Computed values

crystal & symmetry & system & method & volume [Å³/atom] & experiment \\
\hline
V2Fe2PtNi3 & I4mm & - & PET-OMat-S (machine-learned potential) & 12.2 & - \\
BaHfAsPO8 & Cm & +1.6% biaxial strain in the (100) plane & r²SCAN & 15.6 & - \\
NiCoSc$_6$ & Pmmm & - & PBEsol & 19.4 & - \\
CuGePSe & R3m & - & SevenNet-l3i5 (machine-learned potential) & 21.0 & - \\
B11 AgTi & - & uniaxial strain ε = +0.8% along [110] & PET-OMAD-S (machine-learned potential) & 16.5 & unstrained AgTi (P4/mmm): volume 17.17 Å³/atom (diffraction) \\
CdZnPbHgS$_4$ & Cm & - & HSE06 & 25.7 & - \\
ordered GaAs$_{0.4}$Sb$_{0.6}$ & I$\bar{4}$m2 & - & PBEsol & 26.1 & - \\
Pd$_5$Co$_3$ & P4/mmm & - & PET-OMat-S (machine-learned potential) & 13.8 & - \\